First-principles data

LDA run on orthorhombic GeSe finished: formation energy = -0.23 eV/atom [lab value: formation enthalpy = -50.3 kJ/mol (298.15 K, fluorine combustion calorimetry)]
r²SCAN run on Al₂Pt in I4/mcm finished: formation energy = -0.72 eV/atom [lab value: Al2Pt (Fm-3m): formation enthalpy = -252 kJ/mol (quoted from the de Boer and Pretorius compilations)]
PBE run on Mn₂PBr in R3m (remark: not the ground state; doubtful) finished: formation energy = -0.07 eV/atom
LDA run on Pd₄AuCuSn₂ in Amm2 finished: formation energy = -0.35 eV/atom
PET-OMat-S (machine-learned potential) run on Tl₂Ga₂SeTe₃ in Cmcm finished: formation energy = -0.42 eV/atom
PBEsol run on ordered Sn₁.₅Ge₀.₅C in Cm finished: formation energy = 0.71 eV/atom
PBE run on ordered CdS₀.₇₅Se₀.₂₅ in P3m1 finished: formation energy = -0.63 eV/atom
PET-OMat-S (machine-learned potential) run on B₂NAs in P3m1 finished: formation energy = 0.16 eV/atom
PET-MAD-S 1.6 (machine-learned potential) run on In₅AlN₆ in P4̄m2 finished: formation energy = -0.33 eV/atom
PBE run on LiPd2FeO4 in C2/m finished: formation energy = -1.01 eV/atom
PBE run on YAuOS in P3m1 (remark: doubtful: it includes the strain energy of another functional's geometry) finished: formation energy = -1.32 eV/atom
PBE run on MgCu2-type LaAl₂ finished: formation energy = -0.50 eV/atom [lab value: formation enthalpy = -0.52 eV/atom (298 K)]
r²SCAN run on InGaNSb in P3m1 finished: formation energy = 0.03 eV/atom
PET-MAD-S 1.6 (machine-learned potential) run on ordered Sc₀.₅In₀.₅N in R3̄m finished: formation energy = -1.08 eV/atom
PBE+D3(BJ) run on keatite (SiO2) in P43212 (remark: doubtful: it includes the strain energy of another functional's geometry) finished: formation energy = -2.68 eV/atom [lab value: SiO2 (α-tridymite): formation enthalpy = -909.06 kJ/mol, or -3.1406 eV/atom (298 K)]
PBEsol run on NaSnHBr₂ in P4/mmm finished: formation energy = -0.79 eV/atom
rev-vdW-DF2 run on InBN2 in C2/m finished: formation energy = -0.08 eV/atom
PBE+U run on RbCoNb₂O₇ in P2/c finished: formation energy = -2.50 eV/atom
SevenNet-0 (machine-learned potential) run on AgCuSn₂ in Pnnm (remark: doubtful: it relaxed to a cell whose proportions differ from the given one's by over 8%) finished: formation energy = 0.01 eV/atom
PBE run on WNbS₂Se₂ in P6̄m2 (remark: doubtful: it includes the strain energy of another functional's geometry) finished: formation energy = -0.78 eV/atom
LDA run on Cr₂Nb₂C₃ in I4/mmm (remark: doubtful: it includes the strain energy of another functional's geometry) finished: formation energy = -0.11 eV/atom
PBE+U run on Ba3NiIrO6 in R-3c finished: formation energy = -2.24 eV/atom
WC run on TiTaCo₂ in P4/mmm (remark: doubtful: it includes the strain energy of another functional's geometry) finished: formation energy = -0.29 eV/atom
PBE run on Ta₂O₅ in Cmmm finished: formation energy = -2.84 eV/atom [lab value: Ta2O5 (phase not stated): formation enthalpy = -486 kcal/mol (298 K)]